{"compound": "pyrochlore Os2KO6", "method": "revPBE", "net magnetic moment μ [μ_B/atom]": 0.00}
{"compound": "marcasite-type RuP2", "space_group": "Pnnm", "system": "on the r2SCAN structure", "measured": "optical gap 1.0 eV (ceramic, 298 K, approximate, sintered, diffuse reflectance)", "method": "G0W0@PBE", "calculated electronic band gap [eV]": 0.88}
{"compound": "Ba3Er2P4S16", "space_group": "Pbcn", "measured": "volume 24.56 Å³/atom (293 K, diffraction)", "method": "B3LYP", "atomic volume [Å3/atom]": 26.9}
{"compound": "Tl (elemental thallium)", "space_group": "No. 194", "measured": "a = 3.45, c = 5.514 Å (hcp, form stable below 230 C)", "method": "PBE+D3", "lattice parameter a [Å]": 3.504, "c-axis length [Å]": 5.559}
{"compound": "ErPO4", "space_group": "I41/amd", "measured": "highest zone-centre phonon 1060 cm⁻¹ (single crystal, 295 K, polarised Raman scattering)", "method": "revPBE", "remark": "without LO-TO splitting", "highest optical phonon frequency at Γ [1/cm]": 1002}
{"compound": "L12 Al3Li", "method": "LAK", "c33 [GPa]": 162, "c44 [GPa]": 49.9, "c66 [GPa]": 49.9}
{"compound": "δ-hafnium(III) nitride", "measured": "a = 4.525 Å", "method": "PBE0", "lattice parameter a [Å]": 4.520}
{"compound": "Bi12GeO20", "space_group": "No. 197", "measured": "shear modulus 32 GPa, Young's modulus 82 GPa, Poisson's ratio 0.28, C11 128 GPa (single crystal, constant electric field), C12 30.5 GPa (single crystal, constant electric field)", "method": "vdW-DF3-opt2", "shear modulus (isotropic average) [GPa]": 33.8, "E (polycrystalline average) [GPa]": 85.5, "Poisson's ratio (polycrystalline average)": 0.265, "c11 [GPa]": 125, "c12 [GPa]": 28.5, "c13 [GPa]": 28.5}